Simulation summary

* Mg2CdHgSe4 (I-42m): LDA calculated smallest direct gap 1.086 eV
* YHCl<sub>2</sub> (P6<sub>3</sub>/mmc), uniaxially strained by -0.5% along [1-100]: r²SCAN+D3(BJ) calculated smallest direct gap 4.687 eV
* ZnInAsSe (R3m), (0001) biaxial strain, ε<sub>∥</sub> = +4.5%, ε<sub>⊥</sub> = 0: HSE06 calculated smallest direct gap 0.760 eV, median energy of the optical transitions 4.651 eV, energy relative to the unstrained cell 40.94 meV/atom, mean in-plane stress, positive in tension 5.197 GPa
* Hg4PbSe4Te (Imm2): HSEsol calculated smallest direct gap 0.395 eV
* K2Na2PoS (P4/nmm): HSE06 calculated smallest direct gap 2.101 eV
* NaGaCl<sub>3</sub>Br (P1): HSE06 calculated smallest direct gap 5.607 eV
* CaSrTi<sub>2</sub>O<sub>6</sub> (I-42m), under 4 GPa: HSE06 calculated smallest direct gap 3.808 eV
* AlGaO<sub>3</sub> (C2/c), biaxial ε<sub>∥</sub> = +0.8%, (001) plane: LAK calculated smallest direct gap 4.100 eV; vs experimental value: AlGaO3 (alloy, R-3c): band gap = 6.45 eV (film, XPS energy-loss onset)
* CuSn<sub>2</sub>As<sub>3</sub> (Cc), sheared by +4.5% between the [100] and [010] axes: HSEsol (remark: doubtful: the k-points may have missed a band edge, or a crossing of bands) calculated smallest direct gap 0.188 eV
* C<sub>10</sub>H<sub>18</sub>Br<sub>2</sub>N<sub>4</sub>S<sub>2</sub>Sn (P-1): r²SCAN+rVV10 (remark: doubtful: the cell's symmetry or starting geometry may have kept it from a lower structure) calculated smallest direct gap 3.776 eV
* C<sub>5</sub>H<sub>7</sub>N<sub>11</sub>O<sub>6</sub> (P-1), under 4 GPa: DD-r²SCANH calculated smallest direct gap 4.059 eV
* TiCl2 (Fmm2), +1% biaxial strain in the (010) plane: r²SCAN+rVV10 calculated smallest direct gap 1.014 eV
* RbNCO (R3m): GW (G₀W₀@r²SCAN) calculated smallest direct gap 7.833 eV
* 87R-SiC (R3m), +2.4% biaxial strain in the (0001) plane, other dimensions held: HSE06 calculated smallest direct gap 4.052 eV, energy relative to the unstrained cell 22.47 meV/atom, mean in-plane stress, positive in tension 13.85 GPa; vs experimental value: unstrained SiC (cubic, F-43m): smallest direct gap = 6.0 eV (300 K)
* Y6ScInN8 (P2/m): SCAN calculated smallest direct gap 0.905 eV
* Zr3GeO8 (I-42m), -0.8% uniaxial strain along [001]: HSE06 calculated smallest direct gap 5.958 eV, energy relative to the unstrained cell 0.758 meV/atom, uniaxial stress, positive in tension -2.476 GPa
* NS2 (P42nm): PBEsol+D3 calculated smallest direct gap 1.667 eV
* GeSiO<sub>4</sub> (I4<sub>1</sub>md), biaxial ε<sub>∥</sub> = +1.5%, (001) plane: GW (G₀W₀@PBE) calculated smallest direct gap 5.489 eV
* Li2O (Pnma), at 12 GPa: r2SCAN calculated smallest direct gap 7.975 eV
* C<sub>10</sub>H<sub>7</sub>I<sub>2</sub>NO<sub>3</sub>S (P-1): rVV10 calculated smallest direct gap 2.354 eV
* Cd<sub>2</sub>Zr<sub>3</sub>O<sub>8</sub> (C2/m), biaxial ε<sub>∥</sub> = +0.5%, (010) plane: HSE06 calculated smallest direct gap 4.905 eV, energy relative to the unstrained cell 0.385 meV/atom, mean in-plane stress, positive in tension 1.123 GPa
* NaH<sub>6</sub>PO<sub>6</sub> (P2<sub>1</sub>2<sub>1</sub>2<sub>1</sub>), under 5 GPa: r²SCAN+D3(BJ)-ATM calculated smallest direct gap 6.561 eV
* cubic BaSi<sub>2</sub>, biaxial ε<sub>∥</sub> = +1.2%, (001) plane: evGW@r²SCAN (remark: doubtful) calculated smallest direct gap 0.322 eV; vs experimental value: BaSi2 (Pnma): smallest direct gap = 1.39 eV (film, 500 nm, 295 K, direct absorption edge from photocurrent spectrum)
* CsAlS2 (C2/c), on the lattice of CsAlSe2: AM05 calculated smallest direct gap 3.164 eV